Computed values

formula, symmetry, case, observed, functional, remark, result
potassium lithium selenide (K5LiSe3), P-62m, at 2 GPa, -, r2SCANh, -, calculated lowest direct bandgap 2.473 eV
gallium aluminum arsenide (Ga2AlAs3), Imm2, +2% biaxial strain in the (001) plane, -, GFN1-xTB (tight binding), -, lowest zone-center optical phonon frequency (negative if imaginary) 63.93 1/cm
W3V2C2N3, Pm, +1.5% biaxial strain in the (001) plane, -, LDA, -, volume per atom 9.6 Å3/atom
potassium yttrium mercury chloride (KYHg2Cl8), Cm, on the lattice of KYCd2Cl8, -, HSE06@PBE, -, calculated lowest direct bandgap 3.337 eV
GaInAsSb, P3m1, -1% biaxial strain in the (0001) plane, -, PET-MAD-S 1.6 (machine-learned potential), -, total energy per atom referenced to zero strain 1.764 meV atom⁻¹; avg. in-plane stress (+ = tension) -0.999 GPa
LuTiSO6, P312, -, -, PBEsol, doubtful: it includes the strain energy of another functional's geometry, formation enthalpy -2.25 eV/atom
cubic ZrBaO3, Pm-3m, -1.2% uniaxial strain along [001], -, MACE-MPA-0 (machine-learned potential), -, total energy per atom referenced to zero strain 1.798 meV atom⁻¹; tension-positive uniaxial stress -3.164 GPa
MgZnTi2O6, R3, -, -, PBE, -, volume per atom 10.6 Å3/atom
AlIn3B2N6, Cm, -, -, LAK, -, volume per atom 11.5 Å3/atom
barium calcium titanium oxide (BaCaTi2O6), P4/mmm, -, -, PBE, -, calculated E_gap 1.87 eV
gadolinium indium nitride (GdInN2), R-3m, "+3% biaxial strain in the (0001) plane, other dimensions held", -, PBE, -, average nearest-neighbor distance 2.474 angstrom; minimum first-shell distance around N 2.473 angstrom; d_max from N to its first coordination shell 2.478 angstrom
RuAg, P4/mmm, -, -, PBEsol, doubtful, highest spin moment of any atom 0.154 Bohr magnetons
ZrGeSi2O8, C2/m, +0.8% biaxial strain in the (001) plane, -, PET-OMAD-S (machine-learned potential), -, total energy per atom referenced to zero strain 1.458 meV atom⁻¹; avg. in-plane stress (+ = tension) 3.108 GPa
SrGeCl4, P4/nmm, -, -, optB88-vdW, -, volume per atom 25.6 Å3/atom
Ta2SiGe, Immm, -, -, vdW-DF-cx, -, density of states N(E) averaged over approximately E_F ± 0.2 eV 0.467 states/eV per atom; ⟨v_F⟩ 6.810 10⁵ m/s
L10 PdMn, -, -, "a = 2.877, c = 3.585 Å (diffraction)", PBEsol, not the ground state, theoretical density 9.247 g/cm³; average nearest-neighbor distance 2.673 angstrom; a-axis lattice constant 2.926 angstrom; unit-cell edge length c 3.384 angstrom; mean Mn-site bond distance (CN = 12) 2.757 angstrom